Simulation summary

When RbK2TlI4 (space group #10) is calculated with HSE, the calculated electronic band gap is 4.29 eV.
We ran HSE on ordered ZnSn0.5Ge0.5N2 (space group #82) (-1% strain applied along the [001] axis) and found that its calculated minimum direct band gap is 2.034 eV.
We ran HSE on Cs2ThBr5I (space group I4mm) (+0.8% uniaxial strain along [100]) and found that its cell length c is 11.73 angstrom, its ρ is 4.273 g/cm^3, its mean NN distance is 3.139 angstrom, its shortest Cs nearest-neighbour distance is 4.097 angstrom, its distance from Cs to its farthest first-shell neighbor is 4.171 angstrom and its ⟨ε_⊥⟩ is -0.176 %.
When LiAgAsCl6 (space group #5) is calculated with GGA-PBEsol, the bulk modulus K is 11 GPa.
When TiMo2TaSi4 (space group Pmm2) is calculated with HISS, the volume is 14.5 Å³/atom.
When MoSTe (space group #187) is calculated with HSE06+D3(BJ), the calculated electronic band gap is 0.00 eV.
When ZrTe2 (space group #166) (-1.2% strain applied along the [11-20] axis) is calculated with rVV10, the density of electronic states g(E) within roughly 0.2 eV on either side of the Fermi level is 0.311 states/eV per atom, the mean Fermi velocity ⟨v_F⟩ is 4.662 10⁵ m/s, the total energy per atom referenced to zero strain is 0.797 meV/atom and the uniaxial tensile stress (negative in compression) is -0.649 GPa.
When TiPd2Sn (space group #139) is calculated with GGA-PBEsol, the θ_D^el is 220.8 K. As measured, it has a Debye temperature of 237 K (polycrystal, calorimetric, low-temperature specific heat).